{"formula": "AuTi4Hf2Sb", "sg": "Pm", "xc": "DFT (PBEsol)", "DOS near E_F (about ±0.2 eV) [states/eV per atom]": 0.743}
{"formula": "Fr2PdF5", "sg": "P4/mmm", "case": "+1% biaxial strain in the (001) plane", "xc": "MS-B86bl", "DOS near E_F (about ±0.2 eV) [states/eV per atom]": 0.071}
{"formula": "A15 PtV3", "case": "P = 4.5 GPa", "xc": "revTPSS", "DOS near E_F (about ±0.2 eV) [states/eV per atom]": 1.410}
{"formula": "MoV2Ge", "sg": "Ama2", "xc": "r2SCAN meta-GGA", "DOS near E_F (about ±0.2 eV) [states/eV per atom]": 0.557}
{"formula": "NiAg8", "sg": "I4/mmm", "xc": "WC", "DOS near E_F (about ±0.2 eV) [states/eV per atom]": 0.337}
{"formula": "Sc4GeTe3", "sg": "Pm-3m", "xc": "GAM", "DOS near E_F (about ±0.2 eV) [states/eV per atom]": 0.507, "G_VRH [GPa]": 27.74, "VRH Young's modulus [GPa]": 71.68, "elastic stiffness constant C11 [GPa]": 133.6, "elastic stiffness constant C12 [GPa]": 19.42, "elastic stiffness constant C44 [GPa]": 16.32}
{"formula": "Al2Li3La", "sg": "P6/mmm", "xc": "revTPSS", "remark": "doubtful: the cells may differ in a second way, such as a distortion that only some of them made, so their differences needn't come from the stated change", "DOS near E_F (about ±0.2 eV) [states/eV per atom]": 0.717}
{"formula": "Ni2Cu2LuLa", "sg": "P-3m1", "case": "cell parameters taken from LaScCu2Ni2", "xc": "r2SCAN meta-GGA", "DOS near E_F (about ±0.2 eV) [states/eV per atom]": 0.575}
{"formula": "Pb3Sn2Si3", "sg": "Amm2", "case": "+0.75% biaxial strain parallel to (001)", "xc": "HSE06 hybrid DFT", "remark": "doubtful: the k-mesh, or the interpolation on it, may be too coarse", "DOS near E_F (about ±0.2 eV) [states/eV per atom]": 0.084}
{"formula": "ordered In0.5Ga0.5P", "sg": "Cmmm", "xc": "r2SCAN meta-GGA", "DOS near E_F (about ±0.2 eV) [states/eV per atom]": 0.345}
{"formula": "Ga2Al2Cr3", "sg": "Cmmm", "xc": "DFT (PBEsol)", "DOS near E_F (about ±0.2 eV) [states/eV per atom]": 0.923, "spin polarization near the Fermi level [%]": 51.82, "highest spin moment of any atom [μ_B]": 1.929}
{"formula": "SrRuO3", "sg": "I4/mcm", "case": "at 1.5 GPa", "experiment": "SrRuO3 (Pnma) at ambient pressure: ordered moment 1.4 μB (for Ru, neutron powder diffraction)", "xc": "DFT (PBEsol)", "DOS near E_F (about ±0.2 eV) [states/eV per atom]": 0.541, "spin polarization near the Fermi level [%]": -20.19, "highest spin moment of any atom [μ_B]": 0.845}